First-principles data

## trigonal Zr3C2 (P-3m1, #164)
PBEsol results
volume: 15.3 Å³/atom

## cubic HfPtNiZn (F-43m, #216), biaxial ε∥ = +1%, (111) plane
PBEsol results
lowest optical-branch frequency at the BZ center (negative for an imaginary mode): 102.3 cm^-1

## 2H-YCuO2 (P63/mmc, #194)
LDA+U results
lowest optical-branch frequency at the BZ center (negative for an imaginary mode): 34.51 cm^-1
relative permittivity εr (electronic contribution, averaged over directions): 4.371
long-wavelength refractive index n∞ averaged over polarisation directions: 2.091
optical anisotropy Δn (ne − no): -0.052

## tetragonal ordered ZrSi0.5Ge0.5O4 (I-4m2, #119)
B3PW91 results
calculated minimum direct band gap: 6.988 eV

## orthorhombic YZrPd2 (Amm2, #38)
HSE06 results
volume: 20.4 Å³/atom

## Hf2Ru (P4/mmm), on the lattice of Ta2Ru
SevenNet-l3i5 (machine-learned potential) results
remark: without LO-TO splitting
top zone-centre optical mode: 220 cm^-1

## β-zinc molybdate, uniaxial strain ∥ [001]: +1.5%
PBEsol results
remark: without LO-TO splitting
top zone-centre optical mode: 858 cm^-1
measured: unstrained ZnMoO4 (P2/c): highest zone-centre phonon 878 cm⁻¹ (powder, FT-Raman)

## orthorhombic ordered Zr0.25Hf0.75C (Pmmm, #47)
AM05 results
E_f: -0.97 eV per atom

## In3GaP3Sb (Pmm2)
PBEsol results
lowest optical-branch frequency at the BZ center (negative for an imaginary mode): 40.58 cm^-1
mean phonon thermal conductivity κph at a temperature of 300 K: 12.05 W/m-K
isotropic average of the lattice thermal conductivity tensor at room temperature in the absence of isotopic disorder: 12.15 W/m-K

## orthorhombic Ir2Ni (Immm, #71)
r²SCAN results
remark: without LO-TO splitting
top zone-centre optical mode: 218 cm^-1

## tetragonal K2N3I (P4/mbm, #127)
r²SCAN results
remark: without LO-TO splitting
top zone-centre optical mode: 2195 cm^-1

## orthorhombic YSc2GaN4 (Cmmm, #65), (001) in-plane biaxial strain of -2.4%, no out-of-plane cell relaxation
r²SCAN results
remark: without LO-TO splitting
top zone-centre optical mode: 662 cm^-1

## trigonal HfWC (P31m, #157)
HSE06 results
E_f: -0.44 eV per atom

## orthorhombic silicon disulfide
DD-RSH-CAM results
calculated minimum direct band gap: 5.673 eV

## trigonal ordered ScIn0.5Ga0.5O3 (P-3m1, #164)
HSE06 results
lattice constant a: 3.362 Å
unit-cell parameter c: 12.40 Å
mass density: 5.070 g/cm^3
average nearest-neighbour interatomic distance: 2.061 Å
minimum distance from O to its nearest neighbors: 1.941 Å
d_max from O to its first coordination shell: 2.207 Å

## Sn3Ge3SiC (Pm)
r²SCAN results
remark: doubtful: it includes the strain energy of another functional's geometry
E_f: 0.45 eV per atom